DFT results

According to rev-vdW-DF2, Ge1 O8 Si3 (P-4m2) (at 6 GPa) (remark: doubtful) has a hole eff. mass (directional harmonic avg.) of 1.714 m₀. At the MS2 level, C1 O8 Si3 (C2) shows a hole eff. mass (directional harmonic avg.) of 2.215 m₀. At the Tersoff (force field) level, GeSi5 (P2/m) (at 1 GPa) shows a volume per atom of 20.2 Å³ per atom. At the GGA-PBEsol level, Bi3 Eu1 (P4/mmm) (-1.5% equibiaxial strain in (001)) (remark: doubtful: the k-mesh, or the interpolation on it, may be too coarse) shows an elastic strain energy of 1.650 meV atom⁻¹ and a mean in-plane normal stress in the tension-positive convention of -0.723 GPa. According to LDA, Ga1 N2 Sc1 (P4/mmm) has a volume per atom of 10.2 Å³ per atom. At the GGA-PBE level, Cl7 Co2 K3 (I4/mmm) shows a largest atomic spin magnetic moment of 2.495 Bohr magnetons. At the HSE06@PBE level, zinc-blende BAs (+0.5% equibiaxial strain in (001)) shows a calculated E<sub>g</sub> of 1.75 eV. Measurements on unstrained BAs (zincblende, F-43m) find a band gap of 1.83 eV (single crystal, UV-Vis transmission). According to LDA, In1 N7 Sc6 (R-3m) (ε_[11-20] = +0.75%, uniaxial) has a calculated minimum vertical band gap of 1.073 eV. According to GGA-PBEsol, K2NiF4-type Ca2SiO4 (I4/mmm) has a frequency of the lowest Γ-point optical mode (negative values denote imaginary frequencies) of 194.8 cm⁻¹, a mean high-frequency relative permittivity of 3.788, a polarization-averaged long-wavelength refractive index of 1.946 and a refractive index difference n<sub>e</sub> − n<sub>o</sub> of 0.009. As measured, Ca2SiO4 (larnite, P21/c) has a size of the birefringence of 0.023 (at 589 nm). As measured, Ca2SiO4 (β (larnite), P21/c) has a refractive index of 1.715 (at 589 nm). According to GGA-PBEsol, La3LiAu2O6 (C2/m) (remark: doubtful) has a hole eff. mass (directional harmonic avg.) of 1.681 m₀. According to GGA-PBEsol, Br1 I1 Rb2 (P4/mmm) has a volume per atom of 44.7 Å³ per atom. At the MACE-MPA-0 (machine-learned potential) level, Nb3 Pt1 Si4 (Pm) (remark: without LO-TO splitting) shows a highest optical phonon frequency at Γ of 377 cm⁻¹. At the r²SCAN level, Cl2 Mn1 (C2/m) (shear strain of +4.5% between the [010] and [100] directions) shows a magnetization M of 0.00 μB/atom. According to LDA, Ge1 Ni2 Pt1 Si2 (Pmm2) (remark: doubtful: it includes the strain energy of another functional's geometry) has a ΔH<sub>f</sub> of -0.43 eV atom⁻¹. At the PET-MAD-S 1.6 (machine-learned potential) level, a freestanding sheet of C1 Ge1 (uniaxial strain of +0.8% parallel to the shortest primitive vector) shows an elastic strain energy of 1.393 meV atom⁻¹ and a σ<sub>2D</sub> (uniaxial, tensile positive) of 1.192 N/m. At the GGA-PBEsol level, Se3 Th1 Zn1 (Cmcm) (lattice parameters set to ThMnSe<sub>3</sub> values) shows a calculated E<sub>g</sub> of 0.80 eV. At the GGA-PBEsol level, Ge2 Pb1 Si1 (Pmm2) (shear strain of +6.75% between the [100] and [001] directions) shows a calculated E<sub>g</sub> of 0.00 eV. According to GGA-PBE, Ga2AlN3 (P-3m1) (at 3 GPa) has a calculated minimum vertical band gap of 2.489 eV. When Ga2AlN3 (alloy, P63mc) is measured, the band gap is 4.09 eV (film, photoluminescence peak). At the MACE-MPA-0 (machine-learned potential) level, CoPt2Cu (P2/m) shows a B<sub>0</sub> of 212 GPa. According to revPBE, BaTiO3 (Amm2) has a calculated minimum vertical band gap of 3.082 eV. Measurements on BaTiO3 (tetragonal, P4mm) find a smallest direct gap of 3.13 eV (single crystal, 298 K, from k^2 extrapolation, optical absorption edge). According to rev-vdW-DF2, Ge4 S1 Se3 (Pm) (-1% equibiaxial strain in (001)) has a longest Ge–X distance (X = first-shell neighbor) of 2.601 Å and an out-of-plane strain ε<sub>⊥</sub> for the (001) orientation of 0.358 %. At the PET-MAD-S 1.6 (machine-learned potential) level, O9 Ta2 Zn4 (P-3c1) (-0.5% equibiaxial strain in (0001)) shows a volume per atom of 10.8 Å³ per atom. At the LDA level, As2 B5 P2 Sb1 (Imm2) shows a volume per atom of 13.2 Å³ per atom. At the GGA-PBEsol level, C1 Hf2 N2 Zr2 (R3m) (+1.5% biaxial strain parallel to (0001), zero out-of-plane strain) shows a mean density of states in a window of roughly ±0.2 eV centred on E<sub>F</sub> of 0.447 states/eV per atom, an elastic strain energy of 8.766 meV atom⁻¹ and a mean in-plane normal stress in the tension-positive convention of 6.773 GPa.